First-principles data

r²SCAN gives a Hf-on-Sc substitution in ScAg₃Zn₂ (space group P6₃/mmc, No. 194) (site fraction 1/6) an a-axis lattice constant of 4.501 Å, a length of lattice vector c of 11.74 Å, an average distance from the dopant site to its 14 nearest neighbors of 2.991 Å and a relative change in mean atomic volume of -0.146 %.
DFT-LDA gives Mg₂Co₂Ge (space group P4/mbm, No. 127) (remark: doubtful: it includes the strain energy of another functional's geometry) a formation energy per atom of -0.21 eV/atom.
r²SCAN gives the In₂AlTe₄ (101) surface (space group I-42m, No. 121) (film thickness 5.7 Å) a surface energy σ of 0.19 J m-2.
In experiments on bulk Nb3Au (Pm-3n), the band gap is 0 eV (a metal, no gap). HISS predicts that the Nb₃Au (110) surface (space group P4/mmm, No. 123) (film thickness 9.5 Å) has a computed E_gap of 0.00 eV.
r²SCAN gives the RuAl₁₂ (001) surface (space group Im-3, No. 204) (film thickness 11.2 Å) a surface energy σ of 1.20 J m-2.
GGA-PBEsol predicts that the (010) surface of Ta5Mo (space group Cmmm) (20.8 Å film) has a mean density of states in a window of roughly ±0.2 eV centred on EF of 1.149 states/eV per atom.
mTASK gives AgGa2AsSeS (space group C2221) a computed E_gap of 1.21 eV.
DFT-LDA predicts that a neutral vacancy on the Nb sublattice (site 1 of 2) in Nb₂WSe₂Te₄ (space group P3m1, No. 156) (relative to the pure elements, supercell of 36 atoms) (remark: doubtful: it includes the strain energy of another functional's geometry) has an E_f of 2.31 eV.
HSE06+D3(BJ) predicts that ordered Hf₀.₅Zr₀.₅I₁.₅Br₀.₅Cl (space group P1, No. 1) (remark: doubtful: the cells may differ in a second way, such as a distortion that only some of them made, so their differences needn't come from the stated change) has a computed E_gap of 0.69 eV.
HSE gives the Bi₂InS₄I (010) surface (space group C2/m, No. 12) (film thickness 7.9 Å) a surface energy σ of 0.17 J m-2.
OFR2 predicts that a neutral Se-on-Hf antisite in HfPtSe2Te2 (space group P-3m1) (24-atom cell, from the pure elements) (remark: doubtful: it includes the strain energy of another functional's geometry) has an E_f of 3.82 eV.
r²SCAN gives Cd substituting for In in Zn2InAl3O8 (space group R-3m) (1 in 4) an a-axis lattice constant of 5.782 Å, a length of lattice vector c of 14.84 Å, an average distance from the dopant site to its 6 nearest neighbors of 2.170 Å and a relative change in mean atomic volume of 0.081 %.
HSE gives Ti₃PtSe₆ (space group R-3, No. 148) (remark: doubtful: the average over energy may be far from the value at the Fermi level itself, and can even change the other way) a mean density of states in a window of roughly ±0.4 eV centred on EF of 0.338 states/eV per atom.
r²SCAN predicts that Nb₈Ru (space group I4/mmm, No. 139) has a mean density of states in a window of roughly ±0.4 eV centred on EF of 0.966 states/eV per atom.
HSE gives Nb₄VW₃ (space group Cmmm, No. 65) a mean density of states in a window of roughly ±0.4 eV centred on EF of 0.808 states/eV per atom, a maximum zone-centre vibrational frequency of the computational cell of 273.1 cm⁻¹ and an alloy formation enthalpy from the Cmmm parent compounds V₅W₃ and Nb₅W₃ of 34.22 meV atom⁻¹.
HSE predicts that Ca₂AlBiO₆ (space group P2₁/c, No. 14) has a computed gap between the highest occupied and lowest unoccupied levels of 3.225 eV.
optB88-vdW gives a Sb-on-Nb substitution in Ta₄NbCN₄ (space group P3m1, No. 156) (site fraction 1/4) a mean density of states in a window of roughly ±0.4 eV centred on EF of 0.324 states/eV per atom.
r²SCAN predicts that ZnWN₂ (space group P6₃/mmc, No. 194) has a volume of 9.8 A^3/atom.
r²SCAN gives a neutral Nb vacancy in LaGe2NbO8 (space group I-4) (60-atom cell, from the pure elements) an E_f of 14.39 eV.
r2SCAN+SOC predicts that a Pb-on-Li substitution in LiCuAl₂Se₄ (space group I-4, No. 82) (site fraction 1/8) (remark: doubtful) has an energy of substitution of 4.43 eV.
HSE predicts that a Br-on-S substitution (site 1 of 2) in Zr₆B₂CS₃ (space group P-1, No. 2) (site fraction 1/9) has a mean density of states in a window of roughly ±0.4 eV centred on EF of 0.263 states/eV per atom.
r²SCAN gives an Al-on-Pt substitution in HfPtSi (space group Pnma, No. 62) (site fraction 1/8) an a-axis lattice constant of 6.537 Å, a length of lattice vector b of 3.898 Å, a length of lattice vector c of 7.549 Å, an average distance from the dopant site to its 12 nearest neighbors of 2.819 Å and a relative change in mean atomic volume of 0.167 %.
optPBE-vdW predicts that a neutral Sc self-interstitial in Ca₂ScAg₃ (space group P4/mmm, No. 123) (relative to the pure elements, supercell of 24 atoms) (remark: doubtful: it includes the strain energy of another functional's geometry) has an E_f of 3.14 eV.
HSE predicts that the MgY₂Te₄ (010) surface (space group C2/m, No. 12) (film thickness 4.3 Å) has a surface energy σ of 0.31 J m-2.